DFT results

r2SCAN predicts that tetragonal Ca2Zn5Al2 (P4/mmm, no. 123) has a ρ_calc of 4.333 g/cm³, an average nearest-neighbour interatomic distance of 2.720 angstrom, a lattice parameter a of 4.402 angstrom, a length of lattice vector c of 9.116 angstrom and an average distance from the Zn site to the atoms in its nearest-neighbour shell of 2.861 angstrom.

r2SCAN predicts that NbO (I-4m2) has a formation energy per atom of -1.65 eV/atom. Experiment gives NbO (defect NaCl type, Pm-3m) a formation enthalpy of -406 kJ/mol.

MACE-MPA-0 (machine-learned potential) gives Sc3As2Se (C2/m) (Immm order) a cell volume per atom of 20.6 Å³/atom.

PBEsol predicts that Li2RaGeSe4 (I-42m) has a formation energy per atom of -1.12 eV/atom.

SevenNet-0 (machine-learned potential) predicts that rhombohedral BaIn2SnO6 (R-3, no. 148) (on the lattice of SrIn2SnO6) has a bulk modulus K of 120 GPa.

PET-MAD-S 1.6 (machine-learned potential) gives trigonal RbRaF6 (P-3, no. 147) a cell volume per atom of 16.2 Å³/atom.

MS-PBEl predicts that orthorhombic MnPdP (Pmmn, no. 59) (spins up-down-up-down) has a net magnetization of 0.00 Bohr magnetons per atom.

rev-vdW-DF2 predicts that tetragonal tellurium tetraiodide (TeI4) (I4_1/amd, no. 141) (+2.4% biaxial strain in the (001) plane) has a CBM effective mass of 1.62 m_0.

BEEF-vdW predicts that monoclinic Ir3NiGe4 (Pm, no. 6) has a N(E) within ~0.2 eV of E_F of 0.353 states/eV per atom.

r²SCAN+rVV10 predicts that tetragonal Zn2CrS4 (I-42m, no. 121) has a ρ_calc of 3.403 g/cm³, an average nearest-neighbour interatomic distance of 2.241 angstrom, a lattice parameter a of 5.638 angstrom, a length of lattice vector c of 9.546 angstrom and an average nearest-neighbor distance at the 4-coordinate Zn site of 2.348 angstrom.

SOGGA predicts that monoclinic Ag2CdS2 (P2_1/c, no. 14) (remark: doubtful: the gap is so narrow that the bands may be inverted) has a hole conductivity effective mass (directional harmonic mean) of 1.039 m_0.

PET-OMat-S (machine-learned potential) predicts that tetragonal Nb3Fe2Au (P4/mmm, no. 123) has a lowest optical phonon frequency at Γ (imaginary shown as negative) of 70.93 cm-1.

PET-OMat-S (machine-learned potential) predicts that rhombohedral Cd3HgS2Se2 (R3m, no. 160) has a cell volume per atom of 28.2 Å³/atom.

optB88-vdW gives monoclinic Y2Cr2CSi2 (C2/m, no. 12) a N(E) within ~0.2 eV of E_F of 0.414 states/eV per atom.

r2SCAN gives cubic Ti3Si (Fm-3m, no. 225) a bulk modulus K of 135 GPa.

r2SCAN predicts that orthorhombic Si2CGe (Pmc2_1, no. 26) has a cell volume per atom of 15.0 Å³/atom.

r²SCAN+rVV10 predicts that monoclinic AgNCO (Pm, no. 6) has a median optical transition energy of 5.777 eV.

r2SCAN gives tetragonal TiCo5Al4 (P4/mmm, no. 123) (remark: doubtful) a N(E) within ~0.2 eV of E_F of 0.371 states/eV per atom, a spin polarisation in the vicinity of the Fermi level of 15.33 % and a largest local magnetic moment (spin contribution) of 0.634 μ_B.

MACE-MPA-0 (machine-learned potential) gives NbVB6 (Cm) a bulk modulus K of 272 GPa.

r²SCAN+SOC gives cubic Fe3Ge (Pm-3n, no. 223) a computed bandgap of 0.00 eV.

MS-B86bl gives tetragonal CaRuC (P4/nmm, no. 129) (remark: doubtful: it includes the strain energy of another functional's geometry) a formation energy per atom of 0.12 eV/atom.

MACE-MPA-0 (machine-learned potential) gives Nb11Ru (Immm) (+3% uniaxial strain along [010], other dimensions held) an elastic strain energy of 14.62 meV atom⁻¹ and an axial stress under uniaxial loading (tensile positive) of 8.478 GPa.

r²SCAN-L gives tetragonal Sc5Ag4Cd (P4/mmm, no. 123) a formation energy per atom of -0.22 eV/atom.

rVV10 gives triclinic C6H14F2N2O10Sn2 (P-1, no. 2) (at 1 GPa) a cell volume per atom of 9.3 Å³/atom. In the lab, C6H14F2N2O10Sn2 (P-1) at ambient pressure shows a volume of 9.83 Å³/atom (diffraction).